Computed values

compound; symmetry; system; method; remark; result; expt.
Co2PdPtNi8 intermetallic; C2/m, No. 12; -; HSE06 hybrid DFT; doubtful; energy relative to the composition-weighted average of CoPdNi4 and CoPtNi4 in their Cmmm forms -25.92 meV/atom; -
Cs4BaCaCl4IBr3; Amm2; -; r2SCAN meta-GGA; doubtful; hole effective mass mh* harmonically averaged over directions 2.468 mₑ; -
strontium calcium oxide (Sr3CaO4); Pm-3m, No. 221; point defect As_O (next to 2 Ca and 4 Sr), substituted fraction x = 1/16; r2SCAN meta-GGA; -; "total spin moment ms of the cell 1 Bohr magnetons; maximum atom-resolved spin moment 0.546 Bohr magnetons"; -
scandium nickel boride (Sc3Ni7B2); C2/m, No. 12; point defect V_Ni⁰ (12-fold site), 36-atom supercell; HSE06 hybrid DFT; -; D(E) averaged from about 0.4 eV below to about 0.4 eV above EF 0.383 states/eV per atom; -
Sr2SbBr(11-20); R-3m, No. 166; t_film = 11.9 Å; DFT-LDA; -; computed VBM–CBM gap 0.53 eV; -
PtPdZn4 intermetallic; -; (100) film, film thickness ~8 Å, plane indexed on the ordered lattice, Ag replacing the outermost Zn atoms; r2SCAN meta-GGA; -; work function φ 4.26 eV; -
neptunium tribromide (NpBr3); P6_3/m, No. 176; (0001) slab, t_film = 4.4 Å; r2SCAN meta-GGA; -; ionization potential (IP) 5.41 eV; -
Ba5RhAu2 intermetallic; Pbam, No. 55; point defect V_Au⁰, relative to the pure elements, supercell of 32 atoms; TM; doubtful: it includes the strain energy of another functional's geometry; formation enthalpy 1.17 eV; -
monoclinic zirconium oxide; P2_1/c, No. 14; point defect Pt_Zr, substituted fraction x = 1/8; RS-DDH; -; "computed max. energy gap near EF 4.134 eV; computed energy separation between the highest filled and lowest empty states 4.134 eV"; undoped ZrO2 (P21/c): band gap 5.3 eV
In3Ga5P4As4; Cm, No. 8; -; HSE06 hybrid DFT; -; computed VBM–CBM gap 1.23 eV; -
tantalum molybdenum silicide (Ta2MoSi2); P4/mbm, No. 127; (100) slab, t_film = 6.5 Å; r2SCAN meta-GGA; -; "mean nearest-neighbour distance 2.512 Å; film thickness (nucleus to nucleus) 5.222 Å; shortest interatomic distance 2.455 Å"; -
PbBi2TeSe3; P2/m, No. 10; -; HSE06 hybrid DFT; -; computed VBM–CBM gap 0.85 eV; -
lacunar spinel V4GeSe8(001); -; t_film = 5.0 Å; BLYP; doubtful: it includes the strain energy of another functional's geometry; surface energy per unit area -0.07 J/m^2; -
Sc4RhPd2In intermetallic; R-3m, No. 166; point defect In_Pd⁰, 32-atom supercell; DFT (PBEsol); -; D(E) averaged from about 0.4 eV below to about 0.4 eV above EF 0.672 states/eV per atom; -
CdHgTe2; I-42d; (110) surface, 6.9 Å film; r²SCAN+D3(BJ)-ATM; -; computed Eg^dir 1.423 eV; -
RaTe; Fm-3m; -; HSEsol+SOC; -; cell volume per atom 45.7 Å³/atom; -
Sc2PtPd intermetallic; Fm-3m, No. 225; (110) slab, t_film = 11.5 Å; DFT (PBEsol); -; D(E) averaged from about 0.2 eV below to about 0.2 eV above EF 0.678 states/eV per atom; -
calcium titanium fluoride (CaTiF5); C2/c, No. 15; point defect Pb_Ti, Pb doping level: 25%; r²SCAN+rVV10; -; "total spin moment ms of the cell 2 Bohr magnetons; maximum atom-resolved spin moment 0.654 Bohr magnetons"; -
ruthenium monoboride (RuB); Immm, No. 71; -; BLYP; -; D(E) averaged from about 0.4 eV below to about 0.4 eV above EF 0.338 states/eV per atom; -
TiAu9 intermetallic; C2/m, No. 12; -; PBEsol+DMFT; -; "largest long-lived d-shell local moment in the paramagnetic state 0.304 Bohr magnetons; maximum equal-time d-shell moment 1.684 Bohr magnetons"; -
CrMn2Al intermetallic; P4/mmm, No. 123; point defect V_Cr⁰, 32-atom supercell; r2SCAN meta-GGA; doubtful; "D(E) averaged from about 0.4 eV below to about 0.4 eV above EF 0.569 states/eV per atom; near-EF spin polarization -20.14 %; total spin moment ms of the cell 37.31 Bohr magnetons; maximum atom-resolved spin moment 3.850 Bohr magnetons"; -
MoSeTe; P63mc; -; HSE06 hybrid DFT; -; "computed Eg^dir 1.669 eV; hole effective mass mh* harmonically averaged over directions 0.985 mₑ"; -
LaSbO4; I41/a; -; DFT (PBEsol); -; hole effective mass mh* harmonically averaged over directions 3.673 mₑ; -
BaSr2Zn; P4/mmm; (110) surface, 11.2 Å film; SOGGA; -; D(E) averaged from about 0.2 eV below to about 0.2 eV above EF 1.245 states/eV per atom; -